Simulation summary

Calculations on MgCd2Zn2O5 [R3m] (+1% biaxial strain in the (10-10) plane) with r2SCAN meta-GGA yield an atomic volume of 14 A^3/atom.
Calculations on Zn3Al2O6 [R3m] with DFT (PBEsol) yield an isotropically averaged refractive index n(λ → ∞) of 1.997.
With DFT (PBEsol), we obtain for Sn1 Ta1 V2 [No. 63] an atomic volume of 16 A^3/atom.
With HSE06 hybrid DFT, we obtain for Co2 P2 Sr1 [No. 154] (in the SrIr$_2$P$_2$ lattice) a calculated band gap of 0.6 eV.
With PET-OMat-S+D3(BJ) (machine-learned potential), we obtain for wurtzite boron phosphide (+1% uniaxial deformation along [11$\bar{2}$0]) a strain energy of 1.321 meV per atom and an axial stress under uniaxial loading (tensile positive) of 3.720 GPa.
Calculations on rock-salt BaO [Fm-3m] with DFT-LDA yield a Voigt–Reuss–Hill shear modulus of 40.72 GPa, a modulus of elasticity (Hill average) of 105.6 GPa, a C$_{11}$ of 156.2 GPa, a C$_{12}$ of 51.38 GPa and a C$_{44}$ of 34.36 GPa. In experiments on BaO (Fm-3m), the shear modulus is 35.37 GPa (rock salt, 298 K, adiabatic, Hill average of single-crystal constants, ultrasonic pulse), the C11 is 126.14 GPa (rock salt, 298 K), the C12 is 50 GPa and the C44 is 34.4 GPa (cubic, single crystal, 298 K).
With vdW-DF2, we obtain for As1 H1 [No. 40] an atomic volume of 20 A^3/atom.
Calculations on Ga4 Lu1 Ti2 [No. 139] with DFT (PBEsol) yield a density of electronic states g(E) within roughly 0.4 eV on either side of the Fermi level of 0.774 states/eV per atom.
With PET-MAD-S 1.6 (machine-learned potential), we obtain for Br4 Cs5 H1 [No. 87] a C$_{44}$ of 2.68 GPa, a largest normal-mode wavenumber at the simulation cell's Brillouin-zone center of 431.8 cm⁻¹, a Poisson's ratio (Hill) of 0.287, a longitudinal wave velocity of the polycrystalline aggregate of 2.262 km s⁻¹, a transverse elastic wave velocity in the polycrystal of 1.237 km s⁻¹ and a Debye temperature Θ$_D$ from the average sound velocity of 114.6 K.
Calculations on Mg1 Te6 Zn5 [No. 156] with evGW@r2SCAN yield a calculated E$_g$ (direct) of 2.834 eV.
Calculations on Ga4 Ge1 Si1 Te2 [No. 82] with r2SCAN-L yield an effective mass of electrons of 0.06 m₀.
Calculations on Al1 As1 In1 P1 [No. 156] with DFT (PBEsol) yield an atomic volume of 24 A^3/atom.
Calculations on In4GaN5 [Imm2] with r2SCAN+rVV10 (remark: doubtful: the gap is so narrow that the bands may be crossed or inverted) yield a calculated E$_g$ (direct) of 0.083 eV. As measured, Ga0.2In0.8N (alloy, P63mc) has a band gap of 0.98 eV (film, 10 K, photoluminescence).
With MACE-MPA-0 (machine-learned potential), we obtain for Ag2 Cd1 Cl6 Sn1 [No. 146] a formation enthalpy of -0.9 eV/atom.
Calculations on Br2 Pb2 Te1 [No. 166] (in the Pb$_2$SeBr$_2$ lattice) with HSE06 hybrid DFT yield a calculated E$_g$ (direct) of 2.315 eV.
Calculations on Ag1 Al3 As2 Te2 [No. 115] with DFT (PBEsol) yield a bulk modulus of 60 GPa.
Calculations on In2Al3As4Sb [R3m] with LAK yield an effective mass of electrons of 0.11 m₀.
With DFT-LDA, we obtain for Rh3In [P63/mmc] a density of electronic states g(E) within roughly 0.2 eV on either side of the Fermi level of 0.770 states/eV per atom.
Calculations on Hf2Pt2Se7Te [P3m1] (at 8 GPa) with rVV10 (remark: without LO-TO splitting) yield a highest optical phonon frequency at Γ of 228 cm⁻¹.
With DFT-LDA, we obtain for Sc2 Si2 Zn1 [No. 127] an atomic volume of 16 A^3/atom.
With SevenNet-l3i5 (machine-learned potential), we obtain for Cu1 S3 Sc1 Sn1 [No. 11] a bulk modulus of 43 GPa.
Calculations on CsSnCl2Br [Cm] with PBEsol+D3 yield a transverse elastic wave velocity in the polycrystal of 1.467 km s⁻¹ and a Debye temperature Θ$_D$ from the average sound velocity of 151.8 K.
With r2SCAN+rVV10, we obtain for HfAu2 [I4/mmm] an atomic volume of 18 A^3/atom.
Calculations on Ag1 Al3 Ti2 [No. 65] ((010) plane strained biaxially by -1.5%) with PET-OMat-S (machine-learned potential) yield a strain energy of 3.877 meV per atom and an average in-plane normal stress (+ tensile, − compressive) of -2.809 GPa.